[PBEsol] MnFe2Pd4Pt5 (Pmm2): volumetric mass density = 15.22 g/cc, average nearest-neighbor distance = 2.704 Å, lattice parameter a = 3.842 Å, b lattice parameter = 3.851 Å, unit cell dimension c = 11.56 Å, mean Pt-site bond distance (CN = 12) = 2.725 Å
[r2SCAN+rVV10] Nb4Te3 (R-3m): volumetric mass density = 8.446 g/cc, average nearest-neighbor distance = 2.793 Å, lattice parameter a = 3.434 Å, unit cell dimension c = 43.58 Å, mean first-shell distance at the Nb site = 2.805 Å
[PBE+D3(BJ)] VSe2 (P-3m1): volumetric mass density = 6.136 g/cc, average nearest-neighbor distance = 2.474 Å, lattice parameter a = 3.303 Å, unit cell dimension c = 5.982 Å, mean Se-site bond distance (CN = 3) = 2.474 Å [experiment: a = 3.36, c = 6.09 Å (1T)]
[r2SCAN] WGeO4 (P2/c): volumetric mass density = 6.349 g/cc, average nearest-neighbor distance = 1.860 Å, lattice parameter a = 4.767 Å, b lattice parameter = 7.078 Å, unit cell dimension c = 4.990 Å, lattice angle β of the conventional cell = 95.44 degrees
[PBE] B-phase VO2, under 3 GPa pressure: volumetric mass density = 4.069 g/cc, average nearest-neighbor distance = 1.809 Å, shortest distance between vanadium and a neighbouring atom = 1.700 Å [experiment: VO2 (VO2(B), C2/m) at ambient pressure: density = 4.05 g/cm³]
[PBE] Sr2SnNbO6 (P4/mmm): volumetric mass density = 5.761 g/cc, average nearest-neighbor distance = 2.207 Å, lattice parameter a = 4.102 Å, unit cell dimension c = 8.273 Å, mean Sn-site bond distance (CN = 6) = 2.077 Å
[PBE] YGaAl2O6 (R32), ordered, space group R3, 25% unlike pairs: volumetric mass density = 4.825 g/cc, average nearest-neighbor distance = 1.957 Å, lattice parameter a = 5.167 Å, unit cell dimension c = 27.56 Å
[PBE] AlN (F-43m), -2% uniaxial strain parallel to [001]: volumetric mass density = 3.213 g/cc, average nearest-neighbor distance = 1.902 Å, min. Al–1NN distance = 1.902 Å, longest Al–neighbour distance in the first coordination sphere = 1.902 Å, average transverse strain = 0.715 % [experiment: unstrained AlN (hexagonal, P63mc): density = 3.255 g/cm³ (298 K)]
[PBEsol] WAs (I41md): volumetric mass density = 13.40 g/cc, average nearest-neighbor distance = 2.545 Å, lattice parameter a = 3.345 Å, unit cell dimension c = 11.46 Å, mean W-site bond distance (CN = 6) = 2.547 Å
[PBEsol] B-Ta2O5: volumetric mass density = 8.736 g/cc, average nearest-neighbor distance = 1.899 Å, lattice parameter a = 12.84 Å, b lattice parameter = 4.872 Å, unit cell dimension c = 5.529 Å, lattice angle β of the conventional cell = 103.7 degrees [experiment: a = 12.785, b = 4.854, c = 5.528 Å (X-ray powder diffraction, on the paper's own axes); Ta2O5 (rhombic): density = 8.2 g/cm³]
[PBE] Lu2Fe3Si5 (Ibam): volumetric mass density = 7.599 g/cc, average nearest-neighbor distance = 2.412 Å, lattice parameter a = 9.235 Å, b lattice parameter = 11.70 Å, unit cell dimension c = 5.324 Å, mean first-shell distance at the Fe site = 2.369 Å
[PBEsol] MoNi3Ge2Si2 (Pm): volumetric mass density = 7.412 g/cc, average nearest-neighbor distance = 2.353 Å, lattice parameter a = 5.584 Å, b lattice parameter = 3.110 Å, unit cell dimension c = 6.108 Å, lattice angle β of the conventional cell = 90.84 degrees